Zr$_4$Ge$_2$CN in P$\bar{3}$m1, #164, constrained to the Zr$_4$Sn$_2$CN lattice by DFT (PBEsol) => electrical resistivity at 300 K 46.1 micro-ohm cm
AlB3P4 in Cm, -0.8% biaxial strain in the (010) plane by hybrid DFT (HSE06) => calculated E$_g$ (direct) 1.607 eV
SrMgSe2 in R3m by TASK => conduction-band effective mass 0.62 m_0
YNbO$_4$ in P2/c, #13 by SevenNet-0+D3(BJ) (machine-learned potential) => heat of formation -3.17 eV/atom
scheelite-type PbMoO$_4$, 6 GPa by AM05 => V/N 13.7 A^3/atom; vs experimental value: PbMoO4 (I41/a) at ambient pressure: volume 14.90 Å³/atom (diffraction)
CdZn$_5$S$_4$Se$_2$ in P3m1, #156 by PBEsol+D3(BJ) => V/N 20.5 A^3/atom
B4AsP3 in P-43m by DFT (PBEsol) => Vickers hardness H$_V$ from an empirical formula 23.08 GPa, polycrystalline longitudinal sound velocity 10.03 km s⁻¹, v$_t$ (polycrystal) 6.482 km s⁻¹, θ$_D$ from the mean sound velocity 923.9 K
ordered Hf$_{0.5}$Zr$_{0.5}$Al in Amm2, #38 by DFT (r2SCAN) => electrical resistivity at 300 K 27.2 micro-ohm cm